DFT-LDA predicts that TaNbIr6 (P-6m2) (+1.5% biaxial strain in the (0001) plane) has a D(E) averaged from about 0.2 eV below to about 0.2 eV above EF of 0.386 states/eV per atom.
r2SCAN meta-GGA gives SrMg2Hg6 (Immm) a D(E) averaged from about 0.2 eV below to about 0.2 eV above EF of 0.336 states/eV per atom.
r2SCAN meta-GGA predicts that Ca3Al2In4 (C2/m, #12) has a D(E) averaged from about 0.2 eV below to about 0.2 eV above EF of 0.365 states/eV per atom, an arithmetic mean of the Voigt and Reuss shear moduli of 26.43 GPa, a modulus of elasticity (Hill average) of 65.24 GPa, a Poisson's ratio (Hill) of 0.234, a polycrystalline P-wave velocity of 4.113 km s⁻¹ and a transverse sound velocity vt of the polycrystalline aggregate of 2.423 km s⁻¹.
HSE06 hybrid DFT gives CeRuAsO (P4/nmm, #129) a D(E) averaged from about 0.2 eV below to about 0.2 eV above EF of 0.155 states/eV per atom, an electron spin polarization in an energy window around EF of -2.15 % and a highest spin magnetic moment among all atomic sites of 0.900 μ_B.
DFT (PBEsol) gives gamma′-tetracobalt nitride (+1% uniaxial strain along [001]) a D(E) averaged from about 0.2 eV below to about 0.2 eV above EF of 1.349 states/eV per atom, an electron spin polarization in an energy window around EF of -78.94 %, a highest spin magnetic moment among all atomic sites of 1.902 μ_B, a spin-orbit-induced magnetic anisotropy energy (positive for an easy axis) of -0.006 meV per atom, a MAE density (easy axis if positive) of -0.095 MJ/m³ and an orbital part of the moment on the most strongly magnetic element of 0.064 μ_B. As measured, Co4N (Pm-3m) has an ordered moment of 1.75 μB (film, for Co, 17 K, polarised neutron reflectivity at 0.5 T).
r2SCAN meta-GGA predicts that TiTa2Mo6 (P-31m, #162) has a D(E) averaged from about 0.2 eV below to about 0.2 eV above EF of 0.667 states/eV per atom.
HSEsol gives Ti2WAl2 (C2/m, #12) (at 10 GPa) a D(E) averaged from about 0.2 eV below to about 0.2 eV above EF of 0.457 states/eV per atom.
DFT-LDA predicts that Hf2SnS5Te (P3m1) (+4.5% biaxial strain in the (0001) plane) has a D(E) averaged from about 0.2 eV below to about 0.2 eV above EF of 0.086 states/eV per atom.
r2SCAN meta-GGA gives Ga3AsBi2 (P4/mmm, #123) (on the lattice of Ga3PBi2) a D(E) averaged from about 0.2 eV below to about 0.2 eV above EF of 0.435 states/eV per atom.
r²SCAN+SOC gives Ca2MgAuN (P4/mmm, #123) a D(E) averaged from about 0.2 eV below to about 0.2 eV above EF of 0.379 states/eV per atom.
DFT-LDA gives Fe7Pd (I4/mmm, #139) a D(E) averaged from about 0.2 eV below to about 0.2 eV above EF of 1.244 states/eV per atom, an electron spin polarization in an energy window around EF of -0.17 %, a highest spin magnetic moment among all atomic sites of 2.353 μ_B, a spin-orbit-induced magnetic anisotropy energy (positive for an easy axis) of 0.020 meV per atom, a MAE density (easy axis if positive) of 0.285 MJ/m³ and an orbital part of the moment on the most strongly magnetic element of 0.037 μ_B.
r²SCAN+rVV10 predicts that CaNi2Al (P4/mmm) has a D(E) averaged from about 0.2 eV below to about 0.2 eV above EF of 0.541 states/eV per atom.
OFR2 gives TaMo2Se6 (Cm, #8) (-1.6% biaxial strain in the (001) plane) a D(E) averaged from about 0.2 eV below to about 0.2 eV above EF of 0.419 states/eV per atom.
HSE06 hybrid DFT predicts that Nb5WCo4 (P4/mmm, #123) (+0.75% uniaxial strain along [001]) has a D(E) averaged from about 0.2 eV below to about 0.2 eV above EF of 0.679 states/eV per atom, an E_strain of 0.908 meV per atom and a stress along the uniaxial loading direction (positive for tension) of 2.532 GPa.
LAK predicts that BaVO3 (Pm-3m, #221) (+1.5% uniaxial strain along [111]) has a D(E) averaged from about 0.2 eV below to about 0.2 eV above EF of 0.303 states/eV per atom and an electron spin polarization in an energy window around EF of 99.92 %.
r2SCAN meta-GGA gives CrNi4Au3 (I4/mmm, #139) (on the lattice of CrPt4Au3) a D(E) averaged from about 0.2 eV below to about 0.2 eV above EF of 1.038 states/eV per atom, an electron spin polarization in an energy window around EF of -45.28 % and a highest spin magnetic moment among all atomic sites of 3.671 μ_B.
r2SCAN meta-GGA gives Pt2Mo-type VNi2 (Immm, #71) (+3.6% biaxial strain in the (001) plane, other dimensions held) a D(E) averaged from about 0.2 eV below to about 0.2 eV above EF of 0.939 states/eV per atom, a ⟨vF⟩ of 3.270 10⁵ m/s and an average of the two in-plane principal stresses (tension taken as positive) of 16.33 GPa.
OFR2 predicts that Cd2LaRh (Cmcm) has a D(E) averaged from about 0.2 eV below to about 0.2 eV above EF of 0.541 states/eV per atom.
HISS predicts that TiV6Mn2 (C2/m, #12) has a D(E) averaged from about 0.2 eV below to about 0.2 eV above EF of 0.524 states/eV per atom.
r2SCAN meta-GGA predicts that Nb2WRu4Co (C2/m, #12) has a D(E) averaged from about 0.2 eV below to about 0.2 eV above EF of 1.017 states/eV per atom.
WC gives Mn2B (I4/mcm) a D(E) averaged from about 0.2 eV below to about 0.2 eV above EF of 0.811 states/eV per atom.
DFT (PBEsol) gives Zr5NiZn4 (P4/mmm, #123) (-0.8% biaxial strain in the (001) plane) (remark: doubtful: the average over energy may be far from the value at the Fermi level itself, and can even change the other way) a D(E) averaged from about 0.2 eV below to about 0.2 eV above EF of 0.727 states/eV per atom.
DFT (PBEsol) gives L12 TaCo3 (Pm-3m) (+1.5% uniaxial strain along [111]) a D(E) averaged from about 0.2 eV below to about 0.2 eV above EF of 1.012 states/eV per atom, a ⟨vF⟩ of 2.484 10⁵ m/s, an E_strain of 3.620 meV per atom and a stress along the uniaxial loading direction (positive for tension) of 6.710 GPa.
WC predicts that CaZr2Mo (P4/mmm, #123) has a D(E) averaged from about 0.2 eV below to about 0.2 eV above EF of 0.960 states/eV per atom and a ⟨vF⟩ of 2.495 10⁵ m/s.
HSE06+D3(BJ) predicts that UNTe (P4/nmm, #129) has a D(E) averaged from about 0.2 eV below to about 0.2 eV above EF of 0.125 states/eV per atom, an electron spin polarization in an energy window around EF of 87.10 % and a highest spin magnetic moment among all atomic sites of 1.191 μ_B.
rSCAN predicts that Ta3Si4Ge2 (C2, #5) has a D(E) averaged from about 0.2 eV below to about 0.2 eV above EF of 0.344 states/eV per atom.
HSE06 hybrid DFT predicts that Pt5Ag3 (Amm2, #38) (+1% biaxial strain in the (001) plane) has a D(E) averaged from about 0.2 eV below to about 0.2 eV above EF of 0.579 states/eV per atom.
r2SCAN meta-GGA predicts that CoPt2Ni5 (I4/mmm, #139) (-0.75% uniaxial strain along [001]) has a D(E) averaged from about 0.2 eV below to about 0.2 eV above EF of 0.985 states/eV per atom, an electron spin polarization in an energy window around EF of -65.05 % and a highest spin magnetic moment among all atomic sites of 2.113 μ_B.
BEEF-vdW gives Ca3In (Cmcm, #63) a D(E) averaged from about 0.2 eV below to about 0.2 eV above EF of 0.965 states/eV per atom.
DFT-LDA gives InTa3Bi5 (P6/mmm, #191) a D(E) averaged from about 0.2 eV below to about 0.2 eV above EF of 0.525 states/eV per atom.
HSE06 hybrid DFT gives A15 Nb3Au (-3.6% biaxial strain in the (001) plane) a D(E) averaged from about 0.2 eV below to about 0.2 eV above EF of 0.943 states/eV per atom.
OFR2 gives HfRhPtZn (I-4m2, #119) a D(E) averaged from about 0.2 eV below to about 0.2 eV above EF of 0.281 states/eV per atom and a ⟨vF⟩ of 7.444 10⁵ m/s.